Formula  Space group  System  Method  Remark  Result  experiment
sodium hydride  No. 194  -  RS-DDH  -  calculated energy band gap 4.73 eV  -
Hf4GaPbAs6  No. 121  -  DFT (PBEsol)  -  average DOS within approximately ±0.4 eV of the Fermi level 0.395 states/eV per atom; modulus of rigidity (Hill average) 50.31 GPa; Young's modulus E in the Hill approximation 131.6 GPa; second-order elastic constant C11 247.8 GPa; second-order elastic constant C12 20.82 GPa; second-order elastic constant C13 69.51 GPa  -
La2PdCuGe2  P-6m2  at 6 GPa  MACE-MPA-0 (machine-learned potential)  -  lowest zone-centre optic mode frequency (negative when imaginary) -30.66 cm-1  -
Ni6SnAs  P4/mmm  -  DFT (PBEsol)  -  lowest zone-centre optic mode frequency (negative when imaginary) 114.4 cm-1; ρ_ph(300 K) in the ab plane 26.00 μΩ·cm; ρ_c (phonon-limited, 300 K) 40.20 μΩ·cm; total EPC strength λ 0.210; electronic mean free path at T = 300 K 6.339 nm  -
SrCaAu2Ga2  No. 164  -0.75% [1-100] uniaxial strain  HISS  -  volume 23.3 Å3/atom  -
YScZn2  No. 123  -  PET-MAD-S 1.6 (machine-learned potential)  without LO-TO splitting  highest phonon wavenumber at q = 0 (without LO–TO splitting) 199 cm-1  -
Pb3HgTe4  No. 65  -  PET-MAD-S 1.6 (machine-learned potential)  -  lowest zone-centre optic mode frequency (negative when imaginary) 17.54 cm-1  -
In3Al4P7  R3m  +3.6% uniaxial strain along [1-100]  PET-OMAD-S (machine-learned potential)  -  strain energy 8.847 meV per atom; longitudinal stress in uniaxial tension (+) or compression (−) 3.524 GPa  -
KRb2CuO2  No. 139  -  r2SCAN meta-GGA  -  calculated lowest direct band-gap energy E_dir 1.492 eV  -
In2GaP3  No. 119  under biaxial strain of -0.75% in the (001) plane  mBEEF  -  strain energy 0.834 meV per atom; mean in-plane normal stress in the tension-positive convention -0.902 GPa  -
Ti4C3N  P4/mmm  -  vdW-DF-cx  doubtful: it includes the strain energy of another functional's geometry  formation energy from the elements -1.25 eV per atom  -
V2ZnN  No. 194  -  WC  -  average DOS within approximately ±0.2 eV of the Fermi level 0.687 states/eV per atom  -
VPb2Br6  No. 12  keeping the VPb2I6 lattice  HSE12s  -  largest local magnetic moment (spin contribution) 2.752 Bohr magnetons  -
Ga4C3  No. 166  -  PET-OMat-S (machine-learned potential)  -  volume 12.7 Å3/atom  -
TaRuFeZn  No. 216  -  PBEsol+SOC  -  calculated energy band gap 0.00 eV  -
Rh5Cu  No. 123  at 8 GPa  DFT (PBEsol)  -  lowest zone-centre optic mode frequency (negative when imaginary) 100.3 cm-1  -
Ba4MgAl  No. 123  -  r2SCAN meta-GGA  -  calculated density 3.469 g/cm3; mean NN distance 3.652 Å; a 4.288 Å; c-axis length 15.64 Å; average distance from the Al site to its 8 nearest neighbors 3.582 Å  -
1T-TaS2  P-3m1  +1.2% biaxial strain in the (0001) plane  DFT-LDA  -  volume 18.1 Å3/atom  unstrained TaS2 (Fmm2): volume = 35.06 Å³/atom (diffraction)
ordered Ga0.4Al0.6As  No. 160  -  r2SCAN meta-GGA  -  hole effective mass (harmonic mean over directions) 0.213 m_e  -
CaMg2S3  No. 71  -  TASK  -  hole effective mass (harmonic mean over directions) 0.641 m_e  -
Mg2ZrS2O2  Cm  -  r2SCAN+D3(BJ)-ATM  doubtful: it includes the strain energy of another functional's geometry  formation energy from the elements -2.38 eV per atom  -
CaGaAlS4  No. 63  -  DFT (PBEsol)  -  formation energy from the elements -1.24 eV per atom  -
monoclinic digallium trisulfide  -  -1.5% [010] uniaxial strain  HSE06 hybrid DFT  doubtful: two programs disagree under PBEsol  mean NN distance 2.248 Å; shortest Ga nearest-neighbour distance 2.201 Å; longest Ga bond length in the first coordination shell 2.334 Å  -
Ta2WSiC4  P3m1  +0.8% biaxial strain in the (0001) plane  HSE06 hybrid DFT  -  lowest zone-centre optic mode frequency (negative when imaginary) 59.28 cm-1  -